crystal, symmetry, theory, remark, result, experimental value
monoclinic chromium dibromide, "C2/m, #12", PBE+D3(BJ), not the ground state, density 4.499 g/cm³; mean distance to the nearest neighbour 2.528 Å; lattice constant a 7.047 Å; lattice constant b 3.621 Å; lattice constant c 6.149 Å; β of the conventional cell 94.77 °, "density 4.356 g/cm³ (monoclinic, directly observed density), a = 7.099 Å (monoclinic ribbon-chain layered, distorted CdI2-type, single crystal, 100 K, single-crystal XRD, on the paper's own axes)"
tetragonal lanthanum aluminum oxide, "I4/mcm, #140", PBE, -, energy of formation -3.32 eV/atom, "LaAlO3 (perovskite, R-3c): formation enthalpy -1801.6 kJ/mol (298 K)"